r2SCAN+rVV10 predicts that TiAg₃LiTe₄ (P-43m) has a net magnetization of 0.00 μB/atom.
r2SCAN+U predicts that V₃CrO₆ (P1) (remark: the magnetic order is undecided) has a maximum atomic magnetic moment μ_max of 2.38 μB and a saturation magnetisation μ_0M_s of 0.00 T.
r²SCAN predicts that HoRh2Si2 (I4/mmm) has a volume of 16.1 A^3/atom. As measured, it has a volume of 15.94 Å³/atom (diffraction).
r²SCAN gives Ga₄Co₂Li₃ (P-3m1) a maximum atomic magnetic moment μ_max of 0.77 μB, a saturation magnetisation μ_0M_s of 0.00 T, a magnitude of the spin polarization at the Fermi level of 0.0 % and an energy of the lowest non-ferromagnetic order relative to the ferromagnetic state of -19 meV per magnetic atom.
r²SCAN gives TaCsF₆ (P4₂/mcm) a computed E_g of 7.16 eV.
r2SCAN+rVV10 gives CoAsP2 (Imm2) an E_f of -0.42 eV/atom.
r²SCAN predicts that FeBa₂NaS₄ (P-1) has a maximum atomic magnetic moment μ_max of 3.61 μB, a saturation magnetisation μ_0M_s of 0.00 T and an energy of the lowest non-ferromagnetic order relative to the ferromagnetic state of -20 meV per magnetic atom.
GGA-PBE gives ZnF₂ (P-3m1) a ρ_calc of 3.80 g cm⁻³, an energy above the convex hull of competing phases of 66 meV per atom and an atomization energy per atom of 3.37 eV/atom. In experiments on ZnF2 (P42/mnm), the density is 4.95 g/cm³ (298 K) and the cohesive energy is 3.63 eV per atom (heats of formation).
DD-r2SCANH with spin-orbit coupling gives columbite-type Nb₂CaO₆ a computed E_g of 6.39 eV.
r2SCAN+U gives Fe₂CaO₄ (Cmmm) a ρ_calc of 4.32 g cm⁻³ and an energy above the convex hull of competing phases of 117 meV per atom. In experiments on Fe2CaO4 (Pnma), the density is 4.68 g/cm³.
r2SCAN+U+rVV10 gives Mn₂I₃Cl (C2) a largest altermagnetic splitting between spin-up and spin-down bands of 0.40 eV, an average altermagnetic spin splitting of 0.066 eV and an energy of the lowest non-altermagnetic order relative to the lowest altermagnetic order of 7.6 meV per magnetic atom.
r²SCAN predicts that PdMoNa₂As₂ (P-4m2) (remark: the magnetic order is undecided) has a net magnetization of 0.05 μB/atom.